First-principles data

## PtCoSi (P3m1)
DFT (PBE) results
magnetization M: 0.16 μB per atom

## ReWO<sub>6</sub>, two-dimensional crystal, ε<sub>biax</sub> = +2.4% in plane
DFT (PBE) results
lowest zone-center optical phonon frequency (negative if imaginary): -32.07 cm^-1

## Sb2Te3, sheet, +1.5% biaxial strain in its plane
r2SCAN+D3(BJ) results
ionization potential (IP): 5.12 eV

## GeSb2SeTe3 (R3m), +2.4% uniaxial strain along [0001], other dimensions held
DFT (PBEsol) results
elastic strain energy: 2.584 meV/atom
tension-positive uniaxial stress: 1.263 GPa

## rock-salt SrSe (Fm-3m), at 8 GPa
GW (G0W0 from PBE) results
computed band gap E<sub>g</sub>: 3.16 eV
expt.: SrSe (NaCl type, Fm-3m) at ambient pressure: optical gap = 3.73 eV (300 K, absorption edge)

## BiSbSeTe<sub>2</sub> (Imm2)
revTPSS results
computed band gap E<sub>g</sub>: 0.00 eV

## nitratine (NaNO3) (R-3c)
DFT (PBEsol) results
static dielectric constant: 5.4
expt.: static permittivity = 6.85 (powder, 292 K, radio-frequency dielectric measurement)

## Pb<sub>2</sub>Cs<sub>2</sub>Cl<sub>3</sub>Br<sub>3</sub> (P4mm)
HSE06@PBE results
computed band gap E<sub>g</sub>: 2.68 eV
expt.: CsPbBr1.5Cl1.5 (alloy, Pnma): band gap = 2.6 eV (diffuse reflectance)

## Ga<sub>2</sub>BAs<sub>3</sub> (Imm2), (010) plane strained biaxially by -3%
DFT-LDA results
lowest zone-center optical phonon frequency (negative if imaginary): 73.86 cm^-1

## Sn<sub>2</sub>CuAu (P-3m1)
DFT (PBE) results
E<sub>f</sub>: -0.12 eV per atom

## Au<sub>2</sub>Na<sub>4</sub>SbAs (Amm2), (100) plane strained biaxially by -0.75%
DFT (PBE) results
computed band gap E<sub>g</sub>: 0.32 eV

## Ta4NbWCN5 (Pm), +2.25% uniaxial strain along [010], other dimensions held
DFT (PBE) results
average nearest-neighbour interatomic distance: 2.085 Å
shortest center-to-vertex distance in the W coordination polyhedron: 2.014 Å
longest W–neighbour distance in the first coordination sphere: 2.027 Å